Benchmark for C5H8O3S (P-1)

### Volume
| source | value | notes |
|---|---|---|
| measured | 9.55 Å³/atom | 293 K, diffraction |
| r2SCAN+rVV10 | 8.98 Å³/atom | calculated |